DFT results

formula  symmetry  theory  calculated bandgap energy [eV]  measured
RbInSn2F6  #225  r2SCAN+rVV10  0.79  -
K2BaSiTe4  #121  G0W0 with spin-orbit coupling  2.43  -
Cu2SiSe3  #44  HSE06 hybrid DFT  0.63  -
In3P2SI  Pmn21  HSE06 hybrid DFT  1.04  -
SrC4O4  #119  DD-r2SCANH with spin-orbit coupling  5.38  -
Cs2ZrI2Cl4  #139  HSE06 hybrid DFT  3.48  -
CuAlP4  #78  HSE06 hybrid DFT  1.60  -
Na2SrBe2H8  #166  r2SCAN+rVV10  4.71  -
SrCa2I6  #12  DD-r2SCANH with spin-orbit coupling  5.54  -
Ba2PBr  #166  G0W0 with spin-orbit coupling  2.30  -
Cs2AgBiCl6 double perovskite  #225  HSE06+D3  2.80  band gap = 2.77 eV (elpasolite (double perovskite), powder, indirect)
NaB2AsO6  #43  HSE06 hybrid DFT  6.09  -
Na2LiAuTe2  #72  r2SCAN+rVV10  2.33  -
cubic NiP2  #205  DFT (PBEsol)  0.00  NiP2 (monoclinic, C2/c): band gap = 0.5 eV (polycrystal, thermal gap extrapolated to 0 K, resistivity vs temperature)
MgBeAs2  #12  r2SCAN meta-GGA  0.00  -
tetragonal perovskite TiSnO3  -  HSE06 hybrid DFT  2.03  TiSnO3 (R-3): band gap = 1.82 eV (powder, diffuse reflectance)